First-principles data

Crystal; Symmetry; System; Theory; Remark; Result; observed
CuBeAs; P6₃/mmc, no. 194; -; DFT-PBEsol; doubtful; "C11 -95.36 GPa; C12 474.9 GPa; C13 83.34 GPa; C33 138.8 GPa; C44 3.86 GPa"; -
NiWO4; P2/c; +3% uniaxial strain along [100], other dimensions held; r2SCAN+rVV10; not the ground state; max. atomic spin moment m_s 1.662 μB; NiWO4 (P2/c): ordered moment = 2.25 μB (for Ni, by neutron diffraction, on a single crystal)
AlB₅N₃P₃; Amm2, no. 38; -; rVV10; -; cell volume per atom 15.4 A^3/atom; -
Li₃IrMn₂O₆; C2/m, no. 12; -; PBE+U; -; max. atomic spin moment m_s 4.170 μB; -